## MoPtTi2 [P4/mmm]
DFT (PBEsol) results
energy of formation: -0.62 eV per atom

## Pt2S2Se4Ti [P-3m1], +2% biaxial strain in the (0001) plane
r²SCAN+D3(BJ) results
lattice constant a: 3.702 Å
lattice constant c: 15.95 Å
density: 7.174 g/cm³
mean distance to the nearest neighbour: 2.501 Å
shortest distance from Pt to its first shell of neighbours: 2.502 Å
longest distance from Pt to its first shell of neighbours: 2.511 Å

## Co2Cu7 [P-31m]
r2SCAN meta-GGA results
net moment: 0.38 μB per atom

## shandite-type Co3S2Sn2, -1.5% biaxial strain in the (10-10) plane, other dimensions held
vdW-DF2 results
density of states within about 0.2 eV of the Fermi level: 0.447 states/eV per atom
spin polarisation near the Fermi level: 45.95 %
largest spin moment on one atom: 0.345 μB
experimental value: unstrained Co3S2Sn2 (rhombohedral shandite, R-3m): ordered moment 0.28 μB (single crystal, for Co, 8 K, elastic neutron scattering)

## Ba3HfO9Sc2 [P-3m1]
r2SCAN meta-GGA results
lattice constant a: 5.909 Å
lattice constant c: 7.252 Å
density: 6.242 g/cm³
mean distance to the nearest neighbour: 2.250 Å

## Cr2IrO8Sb [Cmmm], +0.75% uniaxial strain along [001]
DFT (PBEsol) results
net moment: 0.33 μB per atom

## Ni2PtSc4Sn [R-3m]
MACE-MPA-0 (machine-learned potential) results
elastic constant C44: 16.85 GPa
Poisson's ratio (Hill average): 0.400
longitudinal speed of sound in a polycrystal: 4.122 km/s
transverse speed of sound in a polycrystal: 1.684 km/s
elastic Debye temperature: 216.1 K

## AsB4BiSb2 [Amm2]
DFT (PBEsol) results
volume: 17.3 Å³ per atom

## AlAs3Ga2 [I-4m2], -2.4% biaxial strain in the (001) plane
GFN1-xTB (tight binding) results
remark: without LO-TO splitting
top optical phonon: 351 cm⁻¹

## CdCrRh2 [P4/mmm]
r2SCAN meta-GGA results
remark: doubtful: a missing or small moment may come from starting with too little spin, or none
density: 10.68 g/cm³
lattice constant a: 2.782 Å
lattice constant c: 7.441 Å

## Ag3Cd2CuGe2S2Te6 [P1], at 2 GPa
PET-MAD-S 1.6 (machine-learned potential) results
volume: 27.6 Å³ per atom

## NaO4Rb2Sb [I-4]
r2SCAN meta-GGA results
volume: 19.7 Å³ per atom